La4O4Se3 (Amm2) by DFT (PBE) => net magnetic moment 0.00 μB per atom
Rb2C6I (P-3m1) by PET-MAD, harmonic (on a structure that the potential relaxed and DFT didn't) => lowest optical phonon at Γ (negative if imaginary) by a learned potential 7 cm⁻¹, highest phonon at Γ without the LO shift by a learned potential 1121 cm⁻¹, lowest phonon among the waves that double the cell (negative if imaginary) by a learned potential 6 cm⁻¹, most imaginary phonon (negative, or 0 if there is none) by a learned potential 0 cm⁻¹, top of the phonon spectrum by a learned potential 1192 cm⁻¹, mean phonon frequency by a learned potential 512 cm⁻¹
Rb2AuSn (I-42m) by DFT (r2SCAN) => volume 46.4 Å³ per atom
LiOH·H2O (P1) by hybrid DFT (HSE06) => computed band gap 6.66 eV
CrSn2TaO6 (R3) by DFT (r2SCAN) => density 5.71 g/cm³, energy above competing phases 26 meV/atom, cohesive energy 5.74 eV/atom
Mg4Ni2PtO8 (I4/mmm) by r2SCAN+U => energy above competing phases 6 meV/atom
CaTa2O5Cl2 (I4/mmm) by r2SCAN+rVV10 => density 5.46 g/cm³, energy above competing phases 119 meV/atom, cohesive energy 6.49 eV/atom
LaLuTa2O8 (C2) by DFT (r2SCAN) => density 8.66 g/cm³, energy above competing phases 27 meV/atom, cohesive energy 7.37 eV/atom
CsMgSb (P6_3/mmc) by HSEsol => volume 39.6 Å³ per atom
Ir3Si (P4/mmm) by DFT (r2SCAN) => formation energy -0.17 eV per atom [measured: Ir3Si (I4/mcm): formation enthalpy -36.7 kcal/mol (298 K)]
Po2S3 (Pnma) by r2SCAN+rVV10 => formation energy 0.02 eV per atom
YbOBr (Pmmn) by the Hubbard-I limit (on PBEsol, with multiplets scaled to measurement) => f ion's valence in the Hubbard-I limit 3, energy to bring an electron from the filled bands into the f shell, in the Hubbard-I limit 3.7 eV
Co3TiO6 (R3) by r2SCAN+U => formation energy -1.76 eV per atom
Nd2MnMoO6 (P2_1/c) by r2SCAN+U (remark: 4f moments left out) => largest atomic moment 4.16 μB, magnetisation 0.00 T, lead of parallel spins over the best other order -19 meV per magnetic atom
AgNi2O4 (P2/m) by DFT (r2SCAN) (remark: the magnetic order is undecided) => net magnetic moment 0.14 μB per atom
KSbS3 (Amm2) by hybrid DFT (HSE06) => computed band gap 0.96 eV
VPt2Zn (P4/mmm) by DFT (r2SCAN) => density 14.92 g/cm³, cohesive energy 5.01 eV/atom, states at Fermi level 0.54 per eV per atom
FeCo3P2 (P4mm) by DFT (r2SCAN) => formation energy -0.37 eV per atom
RbFeBr3 (I4/mmm) by DFT (r2SCAN) => density 3.14 g/cm³, cohesive energy 3.09 eV/atom
NaAgH2 (C2/c) by DFT (r2SCAN) => density 3.51 g/cm³, energy above competing phases 147 meV/atom, cohesive energy 2.15 eV/atom
MnUO4 (Cmmm) by PBE+U => formation energy -3.03 eV per atom
SrCaBr2F2 (Pmma) by hybrid DFT (HSE06) => net magnetic moment 0.00 μB per atom
TlBa4Cu3O8 (I4/mmm) by r2SCANh => largest atomic moment 0.56 μB, magnetisation 0.00 T
Be2PI (Pmmn) by r2SCAN+rVV10 => density 3.57 g/cm³, energy above competing phases 64 meV/atom, cohesive energy 3.58 eV/atom